DFT results

DFT-PBE run on NiPt3Pd2Au2 [Fmm2], +0.75% biaxial strain in the (010) plane finished: magnetic moment = 0.21 μB per atom
PBE+U run on Fe2HfTiO6 [R3, #146] finished: magnetic moment = 0.80 μB per atom
DFT-r2SCAN run on LiSrMn2F11 [I4/mcm] finished: magnetic moment = 0.40 μB per atom
PBE+U run on La4Mn3O10 [I4/mmm, #139] finished: magnetic moment = 0.77 μB per atom
PW91 run on Au2CoSn [C2/m, #12], at 0.5 GPa finished: magnetic moment = 0.44 μB per atom
revPBE+D3(BJ) run on Na2Cu2TeO6 [C2/m, #12] finished: magnetic moment = 0.00 μB per atom
SCAN run on CdCuO2 [R3m, #160], +0.5% uniaxial strain along [0001] finished: magnetic moment = 0.25 μB per atom
DFT-PBEsol run on Ni2CuAg [Amm2, #38] finished: magnetic moment = 0.06 μB per atom
DFT-HSE06 run on Co3Al2GeO8 [Imm2, #44], -2.25% uniaxial strain along [100], other dimensions held finished: magnetic moment = 0.21 μB per atom
PBE+U run on CsW2CrO7 [P21, #4] finished: magnetic moment = 0.46 μB per atom
DFT-PBEsol run on CoNiAl2 [P4/mmm, #123], -3.6% biaxial strain in the (110) plane finished: magnetic moment = 0.00 μB per atom
PBE+U run on CoZnMn4O8 [F-43m, #216] finished: magnetic moment = 0.93 μB per atom
rSCAN run on CdMn2O3 [C2/m], spins alternating (010) planes finished: magnetic moment = 0.00 μB per atom
DFT-PBE run on MoMnPb4 [P6222, #180] finished: magnetic moment = 0.18 μB per atom
DFT-PBE run on VFe2Co [P4/mmm, #123], +1.5% uniaxial strain along [100] (remark: doubtful) finished: magnetic moment = 1.10 μB per atom
DFT-PBE run on Co3NiCu2 [Cm, #8] finished: magnetic moment = 0.92 μB per atom
PBE+U run on MnCu2Hf2F14 [P1, #1] finished: magnetic moment = 0.36 μB per atom
DFT-PBEsol run on RuCoPtNi [Pmm2, #25], on the lattice of FeCoPtNi (remark: doubtful) finished: magnetic moment = 0.27 μB per atom
optB88-vdW run on MnCoAl2 [P4/mmm], -2.4% biaxial strain in the (110) plane finished: magnetic moment = 0.35 μB per atom
DFT-r2SCAN run on SrCuMnAs2 [I-4m2] finished: magnetic moment = 0.80 μB per atom
DFT-PBE run on TbNiSi2 [Cmcm], on the lattice of LaNiSi2 finished: magnetic moment = 1.47 μB per atom
r2SCANh run on M'-DyTaO4 (remark: not the ground state) finished: magnetic moment = 0.83 μB per atom
DFT-r2SCAN run on Bi2RuFeO6 [C2/m] finished: magnetic moment = 0.60 μB per atom
DFT-PBE run on calcite-type VBO3 [R-3c, #167], +2.4% biaxial strain in the (0001) plane, other dimensions held finished: magnetic moment = 0.40 μB per atom; vs expt.: unstrained VBO3 (R-3c): net moment 0.362 μB/atom (from static magnetisation)